Crystal  Space group  Method  Atomic volume [Å3/atom]  experiment
C5Si7  #156  GFN1-xTB (tight binding)  12.9  -
alpha-MoB2  -  PET-OMat-S (machine-learned potential)  8.8  volume 8.27 Å³/atom (diffraction)